Compound  Symmetry  Case  expt.  Functional  Result
Ti(SCN)2Cl2  P-1  -  -  r2SCAN+D4  theoretical minimum direct energy gap 1.16 eV
TiTc2  I4/mmm  -  -  DFT-r2SCAN  Fermi speed 5.43 10⁵ m/s
SmNbO4 (samarium niobium oxide)  P2/c  -  -  DFT-r2SCAN  crystal density 6.64 g/cm3; energy relative to competing phases -121 meV per atom
pyrochlore In2Ge2O7  -  -  -  a calculation of effective masses (r2SCAN on HSE06's structure, without spin-orbit coupling)  lowest hole effective mass in any crystal direction 4.02 m₀; hole effective mass in the heaviest direction 4.02 m₀; splitting between the top two valence bands at the VBM 0.00 eV; minimum energy separation to the next conduction band for states near the CBM 3.25 eV; smallest energy separation to the next band among states near the valence band maximum 0.00 eV; magnitude of the exchange splitting of the conduction band edge 0.00 eV
Li4AgH3 (lithium silver hydride)  P3m1  -  -  r2SCAN, for the best-conducting or the mean polarisation  ħω at interband Im ε = 1 (best-conducting or mean polarization) 0.50 eV; energy ħω_pl of the lowest plasma resonance (highest-conductivity or mean polarisation) 2.72 eV
Pb3HfSiS7  P63  temperature: 300  -  r2SCAN+rVV10  κL along c at 300 K (r2SCAN-BTE) 1.10 W m-1 K-1
Ag3GeTe4  I-42m  -  -  anisotropic Eliashberg theory in PBEsol  anisotropic Eliashberg Tc 0.0 K
RbGaSbH  P3m1  -  -  DD-RSH-CAM with spin-orbit coupling  theoretical DD-RSH-CAM Eg(min. direct) − Eg(fundamental) 0.00 eV
CdSbS2Cl  Pnma  -  volume 23.80 Å³/atom (293 K, diffraction)  DFT-HSE06  atomic volume 24.1 Å3/atom
CaMg4Ag2Ge2 (calcium magnesium silver germanide)  P4/mmm  -  -  DFT-r2SCAN  crystal density 4.52 g/cm3; energy relative to competing phases 53 meV per atom; cohesion energy 2.83 eV/atom; DOS at EF 0.25 per eV per atom
La-Ag-In compound LaAg2In  Fm-3m  -  -  DFT-r2SCAN  E_f -0.40 eV/atom
LuHf2Rh2Sb3 (lutetium hafnium rhodium antimonide)  Imm2  -  -  DFT-r2SCAN  atomic volume 22.5 Å3/atom
Li2RuSi (lithium ruthenium silicide)  P4/nmm  -  -  DFT-PBEsol  net magnetic moment μ 0.00 μB/atom
LiTiAl6  Fm-3m  -  -  anisotropic Eliashberg theory in PBEsol  anisotropic Eliashberg Tc 0.0 K
CsHgSb (cesium mercury antimonide)  P4/nmm  -  -  optB86b-vdW  net magnetic moment μ 0.00 μB/atom
K2PdBr6 (potassium palladium bromide)  Fm-3m  -  -  rev-vdW-DF2  atomic volume 29.7 Å3/atom
Tl2HfCl6 (thallium hafnium chloride)  R-3  -  -  r2SCAN+rVV10  net magnetic moment μ 0.00 μB/atom
KBa4Nb3S12 (potassium barium niobium sulfide)  P-1  -  -  DFT-r2SCAN  G 9 GPa; Young's modulus E 23 GPa
Mn2SeS  P63/mmc  -  -  DFT-r2SCAN  largest site-resolved magnetic moment 4.29 Bohr magnetons; net magnetization 0.00 T; energetic preference for ferromagnetism over the lowest-lying alternative ordering -149 meV per magnetic atom
ScTa2C3 (scandium tantalum carbide)  P-3m1  -  -  DFT-PBEsol  room-temperature resistivity 20.4 micro-ohm cm
KBa4Zn2Al3Bi  P-6m2  -  -  BEEF-vdW  net magnetic moment μ 0.00 μB/atom
YPd3H (yttrium palladium hydride)  P63/mmc  -  -  DFT-r2SCAN  r2SCAN electron-phonon resistivity at 300 K in the lowest-resistivity direction 4.36 micro-ohm cm; r2SCAN electrical resistivity anisotropy ratio (max/min) 4.71; r2SCAN electron-phonon resistivity at 77 K in the Ziman approximation 1.58 micro-ohm cm; temperature coefficient of the phonon-limited resistivity at 300 K in r2SCAN 0.372 % per K; τ_Drude (300 K, r2SCAN) 36.5 fs; r2SCAN plasma frequency 3.82 eV
LaPtSb  P63mc  -  -  DFT-r2SCAN  crystal density 9.87 g/cm3; energy relative to competing phases -98 meV per atom; DOS at EF 0.21 per eV per atom
TaWO5(OH)  Cm  -  -  r2SCAN+rVV10  E_f -2.40 eV/atom
LiCaAl  Imma  -  -  DFT-r2SCAN  net magnetic moment μ 0.00 μB/atom
(SCl2)(Br2)  Pmmn  -  -  r2SCAN+rVV10  E_f -0.15 eV/atom
Zn3Al4Zr3N10 (zinc aluminum zirconium nitride)  R3m  gap: HSE06, wavelength: 589, thickness: 500  -  r2SCAN with independent particles and HSE06's gap  polarization anisotropy of the absorption onset 0.18 eV; photovoltaic efficiency limit for an absorber thickness of 500 nm 1.0 %; ion-clamped dielectric constant within the independent-particle approximation (IPA) 5.98
SrGa2Se4 (strontium gallium selenide)  I422  -  -  DFT-r2SCAN  atomic volume 27.1 Å3/atom
GeRuTe  P21/c  -  -  DFT-r2SCAN  net magnetic moment μ 0.00 μB/atom
MoO3·H2O  P1  -  H2MoO4 (phase not stated): formation enthalpy -250 kcal/mol, or -1.549 eV/atom (298 K)  r2SCAN+D4  E_f -1.65 eV/atom
LaSeF  P63/mmc  temperature: 300  -  DFT-r2SCAN  phonon thermal conductivity κph in the direction where it is highest, from the Boltzmann equation with r2SCAN at 300 K 5.33 W m-1 K-1; mean κ_lat at 300 K with no phonon–isotope scattering (r2SCAN phonon BTE) 5.29 W m-1 K-1; average frequency-normalised phonon broadening at 300 K at the r2SCAN level 1.3 %; four-phonon contribution to the total scattering rate of heat-carrying phonons at 300 K (BTE, r2SCAN) 14 %; MFP below which phonons contribute 50% of κ_lat at 300 K (r²SCAN, BTE) 18.4 nm
Mg2NiH4 (magnesium nickel hydride)  P-421c  -  Mg2NiH4 (C2/c): density 2.685 g/cm³  DFT-r2SCAN  crystal density 2.66 g/cm3; energy relative to competing phases 29 meV per atom; cohesion energy 2.76 eV/atom